With DFT-PBEsol, we obtain for MgCd3S2Se2 [R3m] (+2% biaxial strain in the (0001) plane, other dimensions held) a strain energy of 8.452 meV per atom and a mean in-plane stress (negative in compression) of 3.165 GPa.

Calculations on the lead cadmium tin antimonide PbCdSn₂Sb₄ [I4̄, tetragonal] (biaxial ε∥ = +1.6%, (001) plane) with DFT (LDA) yield a calculated energy gap of 0.00 eV.

With PBEsol+DMFT, we obtain for MoN2 [P-6m2] (at 5 GPa) a maximum long-time d-shell magnetic moment in the paramagnetic phase of 0.011 Bohr magnetons and an instantaneous d-shell moment (maximum over sites) of 1.661 Bohr magnetons.

With rVV10, we obtain for GaSCl [P2₁/m, monoclinic] a lowest zone-center optical phonon frequency (negative if imaginary) of 67.55 1/cm.

With hybrid DFT (HSE06), we obtain for the gallium aluminum phosphide GaAl₄P₅ [I4̄, tetragonal] (biaxial ε∥ = +1.6%, (001) plane) a calculated energy gap of 2.11 eV.

With DFT-PBEsol, we obtain for PbAg2Se2 [P-3m1] a ΔHf of -0.22 eV/atom.

Calculations on SiSnO₄ [P2₁/c, monoclinic] with DFT-PBEsol yield a calculated Eg (direct) of 2.108 eV.

With DFT-PBEsol, we obtain for orthorhombic tridymite (silicon dioxide) [C222₁, orthorhombic] (biaxial ε∥ = -1%, (100) plane) (remark: without LO-TO splitting) a highest phonon wavenumber at q = 0 (without LO–TO splitting) of 1240 1/cm. In the lab, unstrained SiO2 (P42/mnm) shows a highest zone-centre phonon of 966.2 cm⁻¹ (Raman).

Calculations on the cesium rubidium telluride Cs₃RbTe₂ [P4̄m2, tetragonal] (biaxial ε∥ = +0.75%, (001) plane) with DFT (r2SCAN) (remark: without LO-TO splitting) yield a highest phonon wavenumber at q = 0 (without LO–TO splitting) of 78 1/cm.

With hybrid DFT (HSE06), we obtain for the Ru-Pb compound RuPb₂ [I4/mcm, tetragonal] (external pressure of 1.5 GPa) a V/N of 21.1 Å3/atom.

With DFT-PBEsol, we obtain for the titanium niobium carbide TiNb₃C₃ [R3m, rhombohedral] a N(E) within ~0.2 eV of EF of 0.508 states/eV per atom.

Calculations on Li₂CdSiTe₄ [I4̄2m, tetragonal] with DFT-PBEsol yield a compression modulus of 30 GPa.